SrGdRh4(331) (F-43m) | DFT-r2SCAN | γ_surf: 1.57 J/m2
Mg2(BO3)F (Pnma) | a hybrid's calculation of manganese's light (HSE06 ΔSCF on r2SCAN+U's structure, scaled to measurement) | photon energy of Mn(II) emission: 1.772 eV
GeSeS(112) (I212121) | r2SCAN+rVV10 | γ_surf: 0.53 J/m2
Zr5C3As2(01-12) (R-3m) | DFT-r2SCAN | work function: 4.06 eV
PaCu2Ga2 (I4/mmm), (103) surface, slab: large | RPBE | adsorption energy of atomic hydrogen at the GGA-RPBE level: -0.259 eV | E_ads of CO (RPBE): -1.57 eV | H adsorption energy minus CO adsorption energy (RPBE): 1.31 eV
Sc3Se(110) (Pnma) | DFT-r2SCAN | work function: 3.25 eV
LiAu7 (Fm-3m) | DFT-r2SCAN | V/N: 17.1 Å³/atom
Ti6Ga2C(10-10) (P-3m1) | DFT-r2SCAN | γ_surf: 1.83 J/m2
LaCuSe2 (P21/c) | DFT-r2SCAN | volumetric mass density: 6.40 g/cm^3 | E_compound − E_competing phases: -17 meV/atom | crystal binding energy relative to isolated atoms: 4.77 eV atom⁻¹ [experiment: density 6.65 g/cm³ (monoclinic, X-ray)]
Li3SbS4 (Pmn21), (110) surface | DFT-r2SCAN | γ_surf: 0.25 J/m2
Sc3CoGa3(20-1) (C2/m) | RPBE | adsorption energy of atomic hydrogen at the GGA-RPBE level: -0.48 eV | E_ads of OH (RPBE): -1.37 eV | H adsorption energy minus OH adsorption energy (RPBE): 0.89 eV
Mg2GeSiN4 (Pmn21), Pt substituting for Si | r2SCAN, against HSE06's band edges | donor level below the CBM: 2.63 eV | acceptor ionisation energy (E_A − E_V): 2.20 eV | ionisation energy of the defect's deepest level with respect to the closer band edge: 1.77 eV